Benchmark for C12H8O2S (C2/c)

Volume. In the lab it is 10.61 Å³/atom (173 K, diffraction). Calculations give 10.12 Å³/atom with PET-OMat-S+D3(BJ) (machine-learned potential), 10.47 Å³/atom with HSE06+D3, 10.28 Å³/atom with rVV10 and 10.26 Å³/atom with r²SCAN+D3(BJ).